Calculated properties

| Compound | Space group | System | experiment | Theory | Remark | Result |
|---|---|---|---|---|---|---|
| cubic calcium metatantalate | - | (111) surface plane | - | r2SCAN | - | surface energy 1.29 J/m2 |
| Mo<sub>4</sub>Ta<sub>2</sub>C<sub>5</sub> | #10 | - | - | r2SCAN | - | shear modulus G 202 GPa; elastic modulus (E) 504 GPa |
| Ga<sub>7</sub>Au<sub>4</sub>Ca<sub>3</sub> | #71 | - | - | r2SCAN | - | shear modulus G 27 GPa; elastic modulus (E) 71 GPa |
| Hf<sub>8</sub>N<sub>9</sub> | #71 | - | - | r2SCAN | - | heat of formation -1.87 eV atom⁻¹ |
| V<sub>5</sub>FeCoN<sub>7</sub> | #156 | - | - | r2SCAN | - | heat of formation -0.94 eV atom⁻¹ |
| MoVLiO<sub>6</sub> | #12 | - | - | HSE06 | - | computed smallest valence-to-conduction band separation at the same k-point 4.15 eV; computed energy gap including spin-orbit interaction 4.13 eV |
| BiMg2ScO6 | R3 | - | - | HSE06 | - | computed smallest valence-to-conduction band separation at the same k-point 3.63 eV |
| orthorhombic silver chromate | - | - | bulk modulus 52 GPa (powder, 295 K, X-ray diffraction in a diamond-anvil cell to 3.5 GPa) | r2SCAN | - | bulk modulus B 66 GPa |
| Zr<sub>2</sub>Y<sub>2</sub>N<sub>3</sub> | #12 | - | - | r2SCAN | - | bulk modulus B 158 GPa |
| Ni<sub>25</sub>ZrY<sub>4</sub> | #65 | - | - | r2SCAN | - | heat of formation -0.29 eV atom⁻¹ |
| ordered CuNbSe<sub>1.5</sub>S<sub>0.5</sub> | #14 | - | - | HSE06 | - | computed VBM–CBM gap 0.29 eV |
| AgMo<sub>4</sub>B<sub>4</sub>Sb | #17 | - | - | r2SCAN | - | ρ 8.44 g/cm³; energy above the convex hull of competing phases 67 meV per atom; crystal binding energy relative to isolated atoms 5.62 eV atom⁻¹; DOS(E<sub>F</sub>) 0.34 per eV per atom |
| Sn<sub>2</sub>Cu<sub>2</sub>Ir<sub>3</sub>Hf<sub>3</sub>Sc<sub>2</sub>Sb<sub>3</sub> | #44 | - | - | HSE06 | - | computed VBM–CBM gap 0.75 eV |
| Au<sub>2</sub>BeO<sub>4</sub> | #70 | - | - | r2SCAN+rVV10 | - | shear modulus G 60 GPa; elastic modulus (E) 159 GPa |
| CaSrNaNF<sub>2</sub> | #156 | - | - | derived from HSE06, and from the study of doping limits (r2SCAN, against HSE06's band edges) | - | energy difference between the n-type and p-type doping limits 1.08 eV |
| As<sub>4</sub>S<sub>3</sub> (tetraarsenic trisulfide) | #62 | (110) surface plane | - | r2SCAN+rVV10 | - | surface energy 0.17 J/m2 |
| RuHfBi<sub>12</sub>Y<sub>2</sub>O<sub>24</sub> | #148 | - | - | r2SCAN | - | shear modulus G 28 GPa; elastic modulus (E) 74 GPa |
| inverse Heusler Fe2CoSi | F-43m | - | - | r2SCAN | - | bulk modulus B 218 GPa |
| Hf<sub>6</sub>CuBi<sub>6</sub>S<sub>19</sub>Cl<sub>5</sub> | #11 | - | - | r2SCAN+rVV10 | with most of the surface rearranged | mean surface energy of the equilibrium morphology 0.31 J/m2; largest {hkl} Wulff area fraction 30 %; particle flatness (Wulff model) 1.13; elongation of the Wulff shape 2.51; sphericity of the equilibrium crystal shape 0.81; formation energy of a 5-nanometer particle -1.137 eV atom⁻¹ |
| Ga<sub>3</sub>Nb | #139 | (112) surface plane | - | r2SCAN | - | workfunction 4.27 eV |
| Ni<sub>15</sub>La<sub>4</sub>Br | #166 | - | - | r2SCAN | - | heat of formation -0.25 eV atom⁻¹ |
| Re<sub>2</sub>NbN<sub>2</sub> | #194 | (10-10) surface plane | - | r2SCAN | - | surface energy 2.80 J/m2 |
| EuAg3MgIr3(SO4)8 | C2/m | (100) surface | - | r2SCAN | - | surface energy 0.51 J/m2 |
| AlVFe<sub>2</sub> | #225 | - | - | r2SCAN | - | average volume per atom 11.3 Å³ per atom |
| Na2NiRh3Si4 | Pmm2 | - | - | r2SCAN+rVV10 | - | shear modulus G 37 GPa; elastic modulus (E) 97 GPa |
| PbGeS4 | P21/c | (021) surface | - | r2SCAN | perhaps lowered by a distortion | surface energy 0.16 J/m2 |
| ordered Hf<sub>0.5</sub>Ti<sub>0.5</sub>N | #123 | - | - | r2SCAN | - | bulk modulus B 283 GPa |
| Nb<sub>3</sub>YO<sub>6</sub> | #182 | - | - | r2SCAN | - | heat of formation -3.00 eV atom⁻¹ |
| Y<sub>5</sub>Ge<sub>4</sub> | #64 | - | - | r2SCAN | - | heat of formation -0.99 eV atom⁻¹ |
| Ga<sub>5</sub>Os<sub>2</sub>Si | #7 | - | - | r2SCAN | - | heat of formation -0.22 eV atom⁻¹ |
| chalcopyrite copper gallium diselenide | #122 | (101) surface plane | - | r2SCAN+rVV10 | - | surface energy 0.62 J/m2 |
| Zn<sub>9</sub>Cu<sub>2</sub>Th | #141 | - | - | r2SCAN | - | net magnetization 0.00 μB/atom |